First-principles data

Crystal & Space group & System & Functional & Remark & Calculated optical gap E$_{opt}$ [eV] & experiment \\
\hline
B1 PbS & - & r2SCAN+rVV10 optimized structure & r2SCAN+rVV10 with independent particles and G0W0's gap, where absorption reaches 1 per μm & - & 1.03 & band gap = 0.41 eV (powder, diffuse reflectance) \\
lawrencite (FeCl$_2$) & - & r2SCAN+U+rVV10 relaxed structure & r2SCAN+U+rVV10 with independent particles and G0W0's gap, where absorption reaches 1 per μm & - & 2.69 & - \\
magnetoplumbite (PbFe$_{12}$O$_{19}$) & - & structure optimized with r2SCAN+U & r2SCAN+U with independent particles and HSE06's gap, where absorption reaches 1 per μm & by direct transitions alone, 0.32 eV above the indirect gap & 3.10 & band gap = 2.3 eV \\
TlTaS$_3$ & Pnma, no. 62 & at the r2SCAN geometry & r2SCAN with independent particles and HSE06's gap, where absorption reaches 1 per μm & - & 1.31 & optical gap = 0.78 eV (at an unstated temperature) \\
PtSe$_2$ & P$\bar{3}$m1, no. 164 & at the r2SCAN geometry & r2SCAN with independent particles and HSE06's gap, where absorption reaches 1 per μm & by direct transitions alone, 0.42 eV above the indirect gap & 1.27 & PtSe2 (1T, P-3m1): band gap = 0.62 eV (film, bilayer, scanning tunneling spectroscopy) \\
α′-NaV$_2$O$_5$ & - & structure optimized with r2SCAN+U & r2SCAN+U with independent particles and G0W0's gap, where absorption reaches 1 per μm & - & 1.83 & optical gap = 0.9 eV (single crystal, 300 K, ellipsometry) \\
Zn$_2$PN$_3$ & Cmc2$_1$, no. 36 & at the r2SCAN geometry & r2SCAN with independent particles and HSE06's gap, where absorption reaches 1 per μm & by direct transitions alone, 0.88 eV above the indirect gap & 5.05 & band gap = 3.8 eV (powder, 295 K, diffuse reflectance) \\
Gd$_2$CuO$_4$ & I4/mmm, no. 139 & at the r2SCAN geometry & r2SCAN with independent particles and HSE06's gap, where absorption reaches 1 per μm & by direct transitions alone, 0.83 eV above the indirect gap & 3.31 & optical gap = 1.36 eV \\
celestite (SrSO$_4$) & - & at the r2SCAN geometry & r2SCAN with independent particles and HSE06's gap, where absorption reaches 1 per μm & by direct transitions alone, 0.78 eV above the indirect gap & 8.87 & - \\
alpha-Li$_3$N & - & at the r2SCAN geometry & r2SCAN with independent particles and HSE06's gap, where absorption reaches 1 per μm & by direct transitions alone, 0.25 eV above the indirect gap & 2.25 & band gap = 2.2 eV (300 K) \\
Cs$_4$Ge(P$_2$Se$_6$)$_2$ & Pca2$_1$, no. 29 & r2SCAN+rVV10 optimized structure & G0W0 and the Bethe-Salpeter equation, for the lowest exciton, which may be dark or indirect & - & 2.24 & Cs4Ge(P2Se6)2 (orthorhombic): band gap = 2.0 eV \\
Bi$_2$O$_2$Se & I4/mmm, no. 139 & at the r2SCAN geometry & G0W0 and the Wannier-Mott model, for the lowest exciton, which may be dark or indirect & estimated for the indirect exciton, with the direct one at 2.10 eV, and with the binding by the Wannier–Mott model & 1.17 & - \\